GGA-PBEsol gives rhombohedral B2NP in R3m, #160 (+1.6% uniaxial strain along [0001]) (remark: without LO-TO splitting) a top optical phonon of 951 cm-1.
MACE-MPA-0 (machine-learned potential) gives tetragonal Sn5Te4 in I4/mmm, #139 (remark: without LO-TO splitting) a top optical phonon of 112 cm-1.
PET-OMAD-S (machine-learned potential) gives rhombohedral In2Ga2AsSb3 in R3m, #160 (remark: without LO-TO splitting) a top optical phonon of 237 cm-1.
vdW-DF-C09 predicts that rhombohedral Li2TaSbO6 in R-3, #148 (remark: without LO-TO splitting) has a top optical phonon of 819 cm-1.
PET-OMAD-S (machine-learned potential) gives orthorhombic InSbPAs in Pmm2, #25 (on the lattice of InGaPAs) (remark: without LO-TO splitting) a top optical phonon of 347 cm-1.
MACE-MPA-0 (machine-learned potential) predicts that tetragonal In5GaAs6 in P-4m2, #115 (remark: without LO-TO splitting) has a top optical phonon of 225 cm-1.
rigid-ion Morse (force field) predicts that cubic Cu2O in Pn-3m, #224 (+4.5% uniaxial strain along [110], other dimensions held) (remark: without LO-TO splitting) has a top optical phonon of 621 cm-1. Experiment gives unstrained Cu2O (cuprite, Pn-3m) a highest zone-centre phonon of 605 cm⁻¹ (single crystal, infrared reflectance with Kramers-Kronig transformation).
PET-MAD-S 1.6 (machine-learned potential) predicts that Na3Cl2I in P-3m1 (remark: without LO-TO splitting) has a top optical phonon of 214 cm-1.
MACE-MPA-0 (machine-learned potential) gives monoclinic LaPb2TaO6 in C2/m, #12 (remark: without LO-TO splitting) a top optical phonon of 714 cm-1.
PET-OMAD-S (machine-learned potential) gives orthorhombic GaBPSb in Pmm2, #25 (remark: doubtful: it relaxed to a cell whose proportions differ from the given one's by over 8%; without LO-TO splitting) a top optical phonon of 594 cm-1.
PET-OMat-S (machine-learned potential) gives orthorhombic W3MoGeSi7 in Amm2, #38 (remark: without LO-TO splitting) a top optical phonon of 425 cm-1.
GGA-PBEsol gives MnB2 in P6/mmm (remark: not the ground state; without LO-TO splitting) a top optical phonon of 877 cm-1.
PET-MAD-S 1.6+D3(BJ) (machine-learned potential) gives ScGa3Al2As6 in P3m1 (remark: without LO-TO splitting) a top optical phonon of 378 cm-1.
GGA-PBE gives rutile HfO2 in P42/mnm (+2.4% biaxial strain in the (001) plane) (remark: without LO-TO splitting) a top optical phonon of 735 cm-1. In the lab, unstrained HfO2 (P21/c) shows a highest zone-centre phonon of 773 cm⁻¹ (Raman scattering).
GFN1-xTB (tight binding) gives hexagonal-diamond Ge (-3% biaxial strain in the (0001) plane) (remark: without LO-TO splitting) a top optical phonon of 255 cm-1. When unstrained Ge (4-layer polytype, P63/mmc) is measured, the highest zone-centre phonon is 299 cm⁻¹ (powder, Raman).
PET-MAD-S 1.6 (machine-learned potential) predicts that trigonal GaBAsSb in P3m1, #156 (remark: doubtful: it relaxed to a cell whose proportions differ from the given one's by over 8%; without LO-TO splitting) has a top optical phonon of 657 cm-1.